chalcopyrite silver selenogallate [I-42d] | HSE06@PBE | calculated electronic band gap: 1.12 eV; vs observed: band gap = 1.8 eV (chalcopyrite, 298 K, direct)
antifluorite dimagnesium stannide | PET-OMAD-S (machine-learned potential) | volume: 25.5 Å^3/atom; vs observed: volume = 25.80 Å³/atom (diffraction)
4H-carborundum [P63mc], (10-10) surface, film thickness: 10.7 Å, termination: H | DFT (PBEsol) | electron affinity (EA): 2.52 eV
orthorhombic TiPdSi2 [Pmn21], (100) surface, t_film = 7.8 Å | DFT (PBE) | specific surface energy: 1.11 J/m^2